First-principles data

1. Pb7SeTe6 (space group C2/m): PET-OMat-S (machine-learned potential) volume per atom 34.7 Å³ per atom
2. monoclinic Hf4AuCu (space group C2/m, no. 12), -2% biaxial strain in the (001) plane: MACE-MPA-0 (machine-learned potential) volume per atom 19.2 Å³ per atom
3. hexagonal CsBa2PCl2 (space group P-6m2, no. 187): LAK calculated E_gap 1.21 eV
4. orthorhombic ordered In0.8Ga0.2As (space group Imm2, no. 44), on the lattice of In4GaP5: DFT-PBEsol (remark: doubtful: the gap is so narrow that the bands may be inverted) hole effective mass m_h* harmonically averaged over directions 0.051 m₀
5. orthorhombic InGaAlSb3 (space group Imm2, no. 44), +1% uniaxial strain along [001]: HSE06@PBE calculated E_gap 0.86 eV
6. monoclinic AlB4P5 (space group Cm, no. 8): DFT-PBE unit-cell parameter a 11.09 Å, length of lattice vector b 3.320 Å, cell length c 8.248 Å, theoretical density 2.808 g cm⁻³, average nearest-neighbor distance ⟨d_NN⟩ 2.013 Å, ∠(a, c) of the conventional cell 118.8 °
7. Ca2CrSbO6 (space group P21/m): DFT-r2SCAN largest atomic spin magnetic moment 2.830 Bohr magnetons; vs experimental value: Ca2CrSbO6 (P21/c): ordered moment = 2.6 μB (for Cr, low-temperature neutron powder diffraction)
8. trigonal CdGeN2 (space group P3m1, no. 156): SevenNet-l3i5 (machine-learned potential) (remark: without LO-TO splitting) highest phonon wavenumber at q = 0 (without LO–TO splitting) 755 cm⁻¹
9. cubic Cu (space group Fm-3m, no. 225), at 16 GPa: DFT-PBEsol unit-cell parameter a 3.474 Å, theoretical density 10.07 g cm⁻³, average nearest-neighbor distance ⟨d_NN⟩ 2.456 Å, shortest Cu–neighbor distance in the first coordination shell 2.456 Å, distance from copper to the furthest atom in its first coordination sphere 2.456 Å, volumetric strain -7.623 %; vs experimental value: Cu (cubic, Fm-3m) at ambient pressure: a = 3.61 Å; Cu (fc cubic, Fm-3m) at ambient pressure: density = 8.96 g/cm³ (293 K)
10. wurtzite ZnS (space group P6_3mc, no. 186), +1.2% shear strain between [11-20] and [1-100]: DFT (LDA) calculated min. direct gap 1.794 eV; vs experimental value: unstrained ZnS (2H, P63mc): band gap = 3.91 eV (2 K, gap at Gamma)
11. Li2TaNbO6 (space group C2), +1% uniaxial strain along [010]: MACE-MPA-0+D3(BJ) (machine-learned potential) E_strained − E_unstrained 0.654 meV/atom, uniaxial stress σ (positive in tension) 1.722 GPa
12. hexagonal TiVMo2N4 (space group P-6m2, no. 187): PET-MAD-S 1.6 (machine-learned potential) volume per atom 9.5 Å³ per atom
13. trigonal ordered MoSe1.5Te0.5 (space group P3m1, no. 156), -1.5% biaxial strain in the (0001) plane: PBE+D3(BJ) unit-cell parameter a 3.281 Å, cell length c 13.05 Å, theoretical density 7.593 g cm⁻³, average nearest-neighbor distance ⟨d_NN⟩ 2.552 Å, shortest Mo–neighbor distance in the first coordination shell 2.516 Å, distance from molybdenum to the furthest atom in its first coordination sphere 2.698 Å
14. cubic Sr2GaVO6 (space group Fm-3m, no. 225): DFT-PBEsol (remark: doubtful) hole effective mass m_h* harmonically averaged over directions 1.103 m₀
15. hexagonal Ir6GeSi2 (space group P-6, no. 174): PET-OMAD-S (machine-learned potential) G_VRH 39.60 GPa, polycrystalline Young's modulus (Hill) 112.9 GPa, elastic stiffness constant C11 309.0 GPa, elastic stiffness constant C12 290.1 GPa, elastic stiffness constant C13 185.1 GPa, elastic stiffness constant C33 333.6 GPa
16. LaNbSe6, 2D sheet: DFT-PBEsol (remark: doubtful) work function φ 5.57 eV